First-principles data

hybrid DFT (HSE06) gives a Ca3MnGa3Ge2(10-10) slab (space group P-62m, hexagonal) (6.0 Å thick layer) a magnetization M of 0.5 μB/atom.
DFT (PBEsol) gives ScPtGaAl (space group Cmc2_1, orthorhombic) a minimum optical phonon frequency ω_min at the Γ point (imaginary modes negative) of 92.18 cm-1.
DFT (PBEsol) predicts that MgHf2Ti3Ni6 (space group Immm, orthorhombic) has a V/N of 14 A^3/atom.
hybrid DFT (HSE06) predicts that the (110) surface of Si2GeSn (space group Fmm2) (13.0 Å film, hydrogen-capped) has a theoretical smallest direct gap of 1.429 eV.
DFT (r2SCAN) predicts that a TaPt(100) slab (space group Pmma, orthorhombic) (16.1 Å thick layer) has an average nearest-neighbor distance of 2.778 Å, a slab thickness d between the centres of the outermost atoms of 13.84 Å and a min. internuclear distance of 2.750 Å.
DFT (PBEsol) gives Pd4Pt4Zn3 (space group Cm) a V/N of 14 A^3/atom.
DFT (r2SCAN) gives Ni replacing Co in MnCo2Al (space group Fm-3m, cubic) (with 6.25% nickel) a density of states within about 0.4 eV of the Fermi energy of 0.576 states/eV per atom, an electron spin polarization in an energy window around EF of 37.68 %, a total spin moment per cell of 33.49 μ_B and a max. atomic spin moment ms of 2.855 μ_B.
r2SCAN+rVV10 predicts that a 2D sheet of SnGeSe2 (space group P2_1/m, monoclinic) (layer count 1) has a theoretical smallest direct gap of 1.588 eV.
rev-vdW-DF2 predicts that Pd7BiAs2 (space group Fmmm) has a density of states within about 0.4 eV of the Fermi energy of 0.479 states/eV per atom.
MACE-MPA-0+D3(BJ) (machine-learned potential) predicts that a neutral O interstitial in MgSn2O3 (space group Pmmn, orthorhombic) (24-site supercell, all Δμ = 0 relative to the elemental phases) has an E_f of -2.8 eV.
GFN1-xTB (tight binding) predicts that a neutral Si monovacancy (site 2 of 13) in Ge2Si13C (space group Cm, monoclinic) (calculated in a cell of 32 atoms) has a density of states within about 0.4 eV of the Fermi energy of 0.350 states/eV per atom.
GAM gives a (110) film of MgZnTe2 (about 11 Å thick, with Se for the outermost Te) a conduction band minimum below the vacuum level of 3.6 eV.
MS-B86bl gives a RbTlZn2Sb2(11-20) slab (space group P-3m1, trigonal) (9.0 Å thick layer) a conduction band minimum below the vacuum level of 2.9 eV.
hybrid DFT (HSE06) gives Sb substituting for Si in EuPt2Si2 (space group C2/m) (1 in 12) a density of states within about 0.4 eV of the Fermi energy of 0.372 states/eV per atom, an electron spin polarization in an energy window around EF of -1.59 %, a total spin moment per cell of 0.114 μ_B and a max. atomic spin moment ms of 6.916 μ_B.
PET-OMat-S (machine-learned potential) gives a FeRhNi2(100) slab (space group I4/mmm, tetragonal) (5.3 Å thick layer) an E_surf of 2.3 J m-2.
DFT (PBEsol) predicts that a baddeleyite-type scandium oxyfluoride(010) slab (5.1 Å thick layer) has a theoretical energy band gap of 2.6 eV.
DFT (r2SCAN) gives N replacing O (site 1 of 3) in Y3O4Cl (space group Cmcm, orthorhombic) (substitution level 1/16) a substitution energy of 5.7 eV.
hybrid DFT (HSE06) gives the (10-11) surface of CoNi2Al2 (space group R-3m) (9.1 Å film) a density of states within about 0.2 eV of the Fermi energy of 0.289 states/eV per atom, an electron spin polarization in an energy window around EF of -1.70 % and a max. atomic spin moment ms of 1.647 μ_B.
DFT (PBEsol) predicts that a MgCu2SiSe4(100) slab (space group I-42m, tetragonal) (11.3 Å thick layer) has a theoretical smallest direct gap of 1.249 eV.
SCAN+rVV10 gives a ScNi3Ga2(10-10) slab (space group P6_3/mmc, hexagonal) (7.0 Å thick layer) a theoretical energy band gap of 0.0 eV.
DFT (r2SCAN) predicts that baddeleyite-type hafnium oxide has a V/N of 12 A^3/atom. When HfO2 (P21/c) is measured, the volume is 11.53 Å³/atom (diffraction).
DFT (r2SCAN) gives Si4C3Ge (space group Pmn2_1, orthorhombic) an E_form of 0.1 eV atom⁻¹.
DFT (r2SCAN) gives La2Cu2Ga (space group C2/m, monoclinic) a unit cell dimension a of 7.010 Å, a unit-cell edge length b of 9.184 Å and a lattice constant c of 4.340 Å.
r2SCAN+D3(BJ)-ATM predicts that a neutral O vacancy in La2Y4Sn3O2 (space group I4/mmm) (33-atom cell, from the pure elements) has an E_f of 7.0 eV.